When ordered Sc$_{0.5}$In$_{0.5}$N (R-3m, rhombohedral) (+2.4% biaxial strain in the (0001) plane) is calculated with PBEsol on HSE06 bands + SOC (remark: doubtful), the directionally averaged electron mobility at 300 K is 789.0 cm²/Vs, the average electron mobility in the strained plane at 300 K is 750.5 cm²/Vs, the electron drift mobility at 300 K, perpendicular to the strain plane is 865.9 cm²/Vs, the Tr(μ$_{h}$)/3 at T = 300 K is 77.02 cm²/Vs, the average hole mobility in the strained plane at 300 K is 55.44 cm²/Vs and the 300 K hole mobility in the direction normal to the strained plane is 120.2 cm²/Vs.
When w-aluminum nitride (+1% uniaxial strain along [0001]) is calculated with PBEsol on HSE06 bands + SOC, the directionally averaged electron mobility at 300 K is 937.7 cm²/Vs, the μ$_{e}$ along the stress axis at 300 K is 715.0 cm²/Vs, the μ$_{n}$ (⊥ stress, avg., 300 K) is 1049 cm²/Vs, the Tr(μ$_{h}$)/3 at T = 300 K is 61.13 cm²/Vs, the longitudinal hole mobility μ$_{h}$ (along the stress, T = 300 K) is 139.1 cm²/Vs and the average hole mobility perpendicular to the stress at 300 K is 22.17 cm²/Vs. As measured, unstrained AlN (P63mc) has an electron mobility of 426 cm²/(V s). As measured, unstrained AlN (wurtzite, P63mc) has a hole mobility of 14 cm²/(V s) (highest value).
We ran PBEsol on HSE06 bands + SOC on γ-indium monoselenide and found that its directionally averaged electron mobility at 300 K is 1029 cm²/Vs, its electron mobility perpendicular to the c axis at 300 K is 864.2 cm²/Vs, its electron mobility along the c axis at 300 K is 1359 cm²/Vs, its Tr(μ$_{h}$)/3 at T = 300 K is 124.6 cm²/Vs, its μ$_{h}$ (⊥ c, 300 K) is 40.44 cm²/Vs and its c-axis hole mobility at 300 K is 292.9 cm²/Vs. In experiments on InSe (R3m), the electron mobility is 1390 cm²/(V s) (3.2e+14 carriers per cm³, in the basal plane, 295 K, Hall mobility, Hall effect). In experiments on InSe (phase not stated), the hole mobility is 5 cm²/(V s).
We ran PBEsol on HSE06 bands + SOC on wurtzite beryllium sulfide (P6$_{3}$mc, hexagonal) (remark: doubtful) and found that its directionally averaged electron mobility at 300 K is 540.0 cm²/Vs and its electron mobility perpendicular to the c axis at 300 K is 443.9 cm²/Vs.